BiVBr6, ultrathin sheet, uniaxial Δa/a0 = +3% at fixed transverse dimensions, with a the shortest lattice vector; PBEsol; maximum atom-resolved spin moment 1.869 μB
monoclinic MnPS3 [C2/m], (001) plane strained biaxially by -1.5%; LDA; maximum atom-resolved spin moment 4.095 μB [experiment: unstrained MnPS3 (monoclinic layered, antiferromagnetic, C2/m): ordered moment 4.43 μB (for Mn, neutron powder diffraction)]
rhombohedral La2FeAlO6 [R-3], +2.4% uniaxial deformation along [1-100], cell otherwise fixed; PBEsol (remark: doubtful: the cells may be in different spin or electronic states, so their differences needn't come from the stated change); maximum atom-resolved spin moment 3.958 μB; strain energy per atom 4.986 meV per atom; σ_uniaxial (tensile > 0) 7.128 GPa
Cr3CoS4Br4, ultrathin sheet, uniaxial Δa/a0 = +2.4% at fixed transverse dimensions, with a the shortest lattice vector; PBEsol; maximum atom-resolved spin moment 2.669 μB; strain energy per atom 4.870 meV per atom; uniaxial membrane stress (negative in compression) 2.503 N/m
monoclinic RbV4O8 [Cm]; PBE+U; maximum atom-resolved spin moment 1.850 μB
rhombohedral NiClI [R3m], external pressure of 1 GPa; r2SCAN; maximum atom-resolved spin moment 1.482 μB
monoclinic BiMn2VO7 [Cm]; LAK; maximum atom-resolved spin moment 3.753 μB
tetragonal TiTaO4 [P-421m], (001) plane strained biaxially by -0.75%; SCAN; maximum atom-resolved spin moment 0.824 μB
CrSiTe3 [R-3]; r2SCANh; maximum atom-resolved spin moment 3.394 μB [experiment: ordered moment 2.86 μB (layered rhombohedral, single crystal, for Cr, 2 K, dc magnetization)]
Cr2IBr5, sheet, -2% biaxial strain in its plane; PBE; maximum atom-resolved spin moment 2.883 μB
rhombohedral Nb3Cr8Al [R3m]; PBE; maximum atom-resolved spin moment 0.000 μB
Ni4TiSiO8 [F-43m], on the lattice of Ni4TiGeO8; PBEsol; maximum atom-resolved spin moment 1.521 μB
monoclinic V7AgO12 [C2/m]; r2SCAN; maximum atom-resolved spin moment 1.920 μB
rhombohedral CuAuReCl6 [R3]; LDA; maximum atom-resolved spin moment 1.551 μB
ZrFe4Al8 [I4/mmm]; PBE; maximum atom-resolved spin moment 1.340 μB
Li2NiMn3O8 [R-3m], +1% biaxial strain in the (0001) plane; r2SCAN (remark: not the ground state); maximum atom-resolved spin moment 2.591 μB [experiment: LiNi0.5Mn1.5O4 (P4332): ordered moment 2.8 μB (for Mn, at 5 K, by neutron diffraction, on a powder)]
rhombohedral SbNi2AlO6 [R3], +2% (0001) biaxial strain, out-of-plane dimension fixed; PBE; maximum atom-resolved spin moment 1.486 μB; strain energy per atom 10.45 meV per atom; average in-plane stress (tensile positive) 8.202 GPa
H2FeO2, ultrathin sheet, in-plane strain: -0.5%, biaxial; LDA; maximum atom-resolved spin moment 3.575 μB
monoclinic NaNiSn3O8 [Cm]; r2SCAN; maximum atom-resolved spin moment 0.980 μB
monoclinic CoInMnO4 [C2/c]; PBE+U; maximum atom-resolved spin moment 3.900 μB
rhombohedral MnZnO3 [R32], (0001) plane strained biaxially by +3%; PBEsol; maximum atom-resolved spin moment 2.275 μB; average in-plane stress (tensile positive) 9.968 GPa
Ti2Cl3I3 [Amm2]; PBE+D3(BJ); maximum atom-resolved spin moment 0.138 μB
orthorhombic Ta2TiNbO8 [Imm2]; PBE (remark: doubtful); maximum atom-resolved spin moment 0.606 μB
monoclinic AgCrO2 [C2/m]; PBEsol; maximum atom-resolved spin moment 2.640 μB